First-principles data

## orthorhombic ordered Na₀.₂₅Rb₀.₇₅H (Fmm2)
PET-MAD-S 1.6 (machine-learned potential) results
formation energy: -0.2 eV atom⁻¹

## monoclinic ordered Sc₀.₇₅In₀.₂₅N (C2/m), (001) plane strained biaxially by +0.75%
r²SCAN results
electron band mass: 0.49 mₑ

## B11 AgZr (P4/nmm)
r²SCAN results
mean atomic volume: 20 Å³/atom
measured: volume 19.85 Å³/atom (diffraction)

## tetragonal S₂Si
DFT-LDA results
remark: doubtful: it includes the strain energy of another functional's geometry
energy relative to the Ibam phase: -15.95 meV per atom

## rhombohedral F₃Sc (R-3c)
revPBE results
mean atomic volume: 17 Å³/atom
measured: F3Sc (Pm-3m): volume 16.15 Å³/atom (300 K, diffraction)

## monoclinic AlGa₂N₆Sc₃ (Cm), at 4 GPa
r²SCAN results
longest N–X distance (X = first-shell neighbor): 2.144 Å
dilatation ΔV/V: -2.639 %

## trigonal ordered Mg₀.₂₅Zn₀.₇₅O (P3m1), uniaxially strained by +1.6% along [1-100]
HSE06@PBE results
calculated E_g^dir: 3.051 eV
measured: Mg0.25Zn0.75O (alloy, wurtzite, P63mc): band gap 3.8 eV (film, 300 K, optical absorption)

## CoCu (P3m1), +1.5% biaxial strain in the (0001) plane
WC results
net magnetic moment μ: 0.8 Bohr magnetons per atom

## trigonal ordered Ga₀.₅In₀.₅Sb (P3m1)
DFT-LDA results
crystallographic density D_x: 5.787 g/cm³
mean nearest-neighbour distance: 2.673 Å
unit-cell parameter a: 4.410 Å
lattice constant c: 7.293 Å
average distance from the In site to its 4 nearest neighbors: 2.762 Å

## tetragonal Ba₂O₆SnZr (P4/mmm), (110) in-plane biaxial strain of +3.6%, no out-of-plane cell relaxation
GGA-PBEsol results
mean nearest-neighbour distance: 2.284 Å
shortest bond length from Ba to its first coordination sphere: 2.982 Å
longest Ba–X distance (X = first-shell neighbor): 3.045 Å

## rhombohedral PtTe (R-3m), (10-10) plane strained biaxially by -1.2%
optB88-vdW results
electronic DOS in a window of about ±0.2 eV centered on the Fermi energy: 0.516 states/eV per atom
average Fermi velocity: 7.327 10⁵ m/s
energy relative to the unstrained structure: 1.914 meV per atom
⟨σ_∥⟩ (tension positive): -1.037 GPa

## hexagonal PW (P-6m2)
GGA-PBE results
electronic DOS in a window of about ±0.2 eV centered on the Fermi energy: 0.400 states/eV per atom
average Fermi velocity: 6.599 10⁵ m/s